| Compound | Space group | System | measured | Theory | Remark | Result |
|---|---|---|---|---|---|---|
| ordered Ta0.8Nb0.2C | R-3m | B at the C position (site 2 of 3), B doping level: 6.67% | - | r2SCAN | doubtful: the cell may not be fully relaxed | average distance from the dopant site to its 6 nearest neighbors 2.246 angstrom |
| CuP2 (001) | P21/c | 10.5 Å thick layer | - | MACE-MPA-0+D3(BJ) (machine-learned potential) | - | specific surface energy 1.39 J/m2 |
| GeC | - | sheet | - | PBE+D3(BJ) | - | theoretical band-gap energy 2.10 eV |
| Sn2SbGaTe5 | P3m1 | - | - | rev-vdW-DF2 | doubtful: it includes the strain energy of another functional's geometry | formation energy per atom -0.21 eV atom⁻¹ |
| ordered PbS0.5Se0.5 (11-20) | R-3m | 8.6 Å thick layer | - | r2SCAN+rVV10 | - | ionization potential 4.92 eV |
| ordered Hf0.5Zr0.5PI | - | free-standing 2D crystal | - | HSE06@PBE | doubtful: the step to a band edge, which was taken from another method's bands, may not hold here | theoretical band-gap energy 1.99 eV |
| MgSiO3 | C2/m | - | MgSiO3 (Pbca): volume = 10.39 Å³/atom (diffraction) | PBE | - | cell volume per atom 10.4 Å3/atom |
| ordered Zr0.25Ti0.75N | Pm-3m | neutral Zr vacancy, 32-atom simulation cell | - | rev-vdW-DF2 | - | density of states N(E) averaged over approximately E_F ± 0.4 eV 0.413 states/eV per atom |
| CsBiO3 | Pm-3m | - | - | MACE-MPA-0 (machine-learned potential) | - | bulk modulus B_0 63 GPa |
| SrFe2As2 | I4/mmm | neutral Sr vacancy, 25-atom simulation cell | - | PBE | - | density of states N(E) averaged over approximately E_F ± 0.4 eV 0.817 states/eV per atom |
| ordered In0.5Al0.5P0.5Sb0.5 | Pmm2 | neutral Sb vacancy, 32-atom supercell, elemental reference states | - | r2SCAN | doubtful: it includes the strain energy of another functional's geometry | formation enthalpy 2.60 eV |
| fluorite CdF2 (111) | - | 19.0 Å thick layer | CdF2 (Fm-3m): ionisation energy = 11.7 eV (photoemission threshold, UPS) | PBE | - | ionization potential 8.26 eV |